NdSb3Te6 (space group R-3m) by HSE06+D3 (remark: 4f moments left out) -> net moment 0.00 μB per atom
RaRhP (radium rhodium phosphide) (space group P213), (100) facet by r2SCAN -> work function 2.25 eV
SnMoO2 (tin molybdenum oxide) (space group C2/m) by r²SCANh -> net moment 0.00 μB per atom
Li3B3As2O9 (space group P21/c) by HSE06, on the structure from r²SCANh -> electronic permittivity in HSE06 3.06
GdSF (space group P4/nmm) by r2SCAN -> computed band gap 1.75 eV [observed: band gap = 2.53 eV (optical absorption edge)]
PbAl4O8 (space group C2/m) by HSE06 -> lattice thermal conductivity along a at 300 K by the Boltzmann equation in HSE06 10.26 W/(m K), lattice thermal conductivity along b at 300 K by the Boltzmann equation in HSE06 21.96 W/(m K), lattice thermal conductivity along c at 300 K by the Boltzmann equation in HSE06 11.67 W/(m K), free path beyond which half of the heat is carried at 300 K by the Boltzmann equation in HSE06 52.3 nm, mean lattice thermal conductivity with one isotope of each element at 300 K by the Boltzmann equation in HSE06 14.49 W/(m K), share of the heat-carrying phonons' scattering that is by four-phonon collisions at 300 K by the Boltzmann equation in HSE06 4.3 %
hollandite KRu4O8 by r2SCAN -> density 6.17 g/cm³, energy above competing phases -5 meV/atom, cohesive energy 5.01 eV/atom, states at Fermi level 0.30 per eV per atom
SrIn2As2 (space group P63/mmc), start: HSE06 by GW (G0W0 from HSE06) -> computed band gap 0.43 eV
Hg2ZnTe3 (mercury zinc telluride) (space group Cc) by G0W0 with the Wannier-Mott model (from r²SCAN) (remark: with the binding by the Wannier-Mott model) -> computed optical gap by G0W0 and the Bethe-Salpeter equation 0.49 eV, energy of the lowest direct exciton by G0W0 and the Bethe-Salpeter equation 0.49 eV
intermetallic Ni3Cu4Zn (space group C2/m) by r2SCAN (remark: the magnetic order is undecided) -> largest atomic moment 0.30 μB, magnetisation 0.00 T, size of the spin polarisation at Fermi level 0.00 %, lead of parallel spins over the best other order -1 meV per magnetic atom
intermetallic MgFe4 (space group I4/m) by r2SCAN -> net moment 2.07 μB per atom
Cs3VF8 (cesium vanadium fluoride) (space group P63mc) by r²SCANh -> computed least direct gap 2.59 eV, computed band gap with spin-orbit coupling 2.56 eV, density 4.34 g/cm³, energy above competing phases 9 meV/atom
CuMg2GaS4 (copper magnesium gallium sulfide) (space group I-42m) by r2SCAN -> computed band gap 2.06 eV
Ag2ZnSnS4 (space group I-42m), (112) surface by r2SCAN -> surface energy 0.49 J/m²
intermetallic TaAl5 (space group P6322) by r2SCAN -> ratio of the second-greatest to the greatest of the three principal plasma energies 0.90, share of sunlight that a flat surface absorbs 41 %, transmittance of daylight through a film 10 nm thick 14 %, plasmonic quality −ε1/ε2 at 633 nm 0.00, reflectance at 633 nm 55 %, contrast of the reflectance between polarisations at 633 nm 3 points
sodalite-type Ca4Al6O13 by r²SCAN, for one domain at 0 K -> size of the longitudinal piezoelectric coefficient d along c 0.0 pC/N
KSc3Se4 (potassium scandium selenide) (space group P63/mmc) by r2SCAN -> density 4.40 g/cm³, energy above competing phases 18 meV/atom, cohesive energy 4.72 eV/atom, states at Fermi level 0.47 per eV per atom
intermetallic MnCo2Al4 (space group R-3m) by r2SCAN -> net moment 0.00 μB per atom
Li4Fe3Ti3Sn2O16 (space group Cm) by r²SCAN+U -> bulk modulus 149 GPa
CuIn3As2Se2 (space group P-4m2) by r²SCAN+rVV10, with independent particles -> film's extinction coefficient k at 193 nm 2.01, film's refractive index n at 193 nm 1.44, thickness for an optical density of 3 at 193 nm 54 nm
corundum-type In2O3 (space group R-3c) by Meep, on r²SCAN with the gap of HSE06 -> wire-grid extinction ratio at 193 nm 13.4 dB, wire-grid transmittance at 193 nm 47 %
intermetallic Ca5Rh2 (space group C2/c) by r2SCAN -> energy of formation -0.33 eV per atom
intermetallic Y2AuSn (space group Amm2) by r²SCAN+rVV10 -> shear modulus 43 GPa, Young's modulus 110 GPa
chalcopyrite-type ZnGeP2 by DD-RSH-CAM with spin-orbit coupling -> computed band gap 1.89 eV [observed: band gap = 2.2 eV (chalcopyrite, 298 K)]